Computed values

| Crystal | Symmetry | Case | Theory | Remark | Result | experiment |
|---|---|---|---|---|---|---|
| VSi3 | I4/mmm | - | DFT-r2SCAN | doubtful | ⟨v_F⟩ 3.643 10⁵ m/s | - |
| trigonal NiGa2 | P-3m1 | - | DFT-PBE | doubtful | ⟨v_F⟩ 6.124 10⁵ m/s | - |
| tetragonal TiTaAl2 | P4/mmm | - | DFT-r2SCAN | doubtful | ⟨v_F⟩ 4.137 10⁵ m/s | - |
| Os | P63/mmc | - | DFT-r2SCAN | doubtful | ⟨v_F⟩ 8.195 10⁵ m/s | - |
| hexagonal LaAlSi | P-6m2 | - | DFT-PBEsol | - | ⟨v_F⟩ 4.125 10⁵ m/s; ħω_p (directional average) 1.848 eV; ab-plane unscreened plasma frequency 1.886 eV; bulk resistivity × MFP, directional mean 64.79 10⁻¹⁶ Ω m²; resistivity–mean free path product in the basal plane 62.93 10⁻¹⁶ Ω m²; ρ_0λ along c 68.85 10⁻¹⁶ Ω m² | LaAlSi (I41md): plasma energy 1.49 eV (single crystal, 295 K, infrared reflectivity) |
| CrB-type calcium monosilicide | - | - | BLYP | doubtful | ⟨v_F⟩ 3.324 10⁵ m/s | - |
| hcp Cd | P63/mmc | - | AM05 | doubtful | ⟨v_F⟩ 12.10 10⁵ m/s | - |
| L12 ScIn3 | - | - | LDA (VWN) | doubtful | ⟨v_F⟩ 6.480 10⁵ m/s | - |
| cubic silver (Ag) | Fm-3m | - | DFT-PBEsol | - | ⟨v_F⟩ 14.12 10⁵ m/s; G_H 35.68 GPa; aggregate Young's modulus Y (VRH) 97.38 GPa; elastic constant C11 145.2 GPa; elastic constant C12 107.2 GPa; elastic constant C44 54.32 GPa | shear modulus 29 GPa (fcc), Young's modulus 75 GPa (293 K), C11 124 GPa (single crystal, 300 K), C12 93.7 GPa (single crystal, 300 K, adiabatic), C44 46.1 GPa (single crystal) |
| hexagonal HfAl2 | P6/mmm | - | DFT-PBEsol | - | ⟨v_F⟩ 5.902 10⁵ m/s; G_H 65.52 GPa; aggregate Young's modulus Y (VRH) 165.6 GPa; elastic constant C11 186.7 GPa; elastic constant C12 84.01 GPa; elastic constant C13 76.44 GPa | - |
| D022 VAl3 | I4/mmm | - | DFT (LDA) | - | ⟨v_F⟩ 2.103 10⁵ m/s | - |
| trigonal AuAg2Sn | P3m1 | - | DFT (LDA) | doubtful | ⟨v_F⟩ 12.36 10⁵ m/s | - |
| L11 NiCu | - | - | DFT-r2SCAN | - | ⟨v_F⟩ 3.699 10⁵ m/s; ħω_p (directional average) 5.627 eV; ab-plane unscreened plasma frequency 5.996 eV; bulk resistivity × MFP, directional mean 6.723 10⁻¹⁶ Ω m²; resistivity–mean free path product in the basal plane 5.670 10⁻¹⁶ Ω m²; ρ_0λ along c 10.69 10⁻¹⁶ Ω m² | - |
| tetragonal AgMo3 | P4/mmm | - | DFT-PBEsol | - | ⟨v_F⟩ 3.462 10⁵ m/s; G_H 66.67 GPa; aggregate Young's modulus Y (VRH) 180.8 GPa; elastic constant C11 258.2 GPa; elastic constant C12 188.9 GPa; elastic constant C13 186.3 GPa | - |
| hcp rhenium | P6_3/mmc | -1.2% (0001) biaxial strain | DFT-PBE | doubtful | ⟨v_F⟩ 5.361 10⁵ m/s | - |